{"formula": "CaC2-II", "xc": "HSE06", "mean atomic volume [Å³/atom]": 16.1, "observed": "CaC2 (P-1): volume 16.32 Å³/atom (diffraction)"}
{"formula": "Li2GeSSe2", "sg": "Cmc21, orthorhombic", "xc": "HSE06", "mean atomic volume [Å³/atom]": 22.7}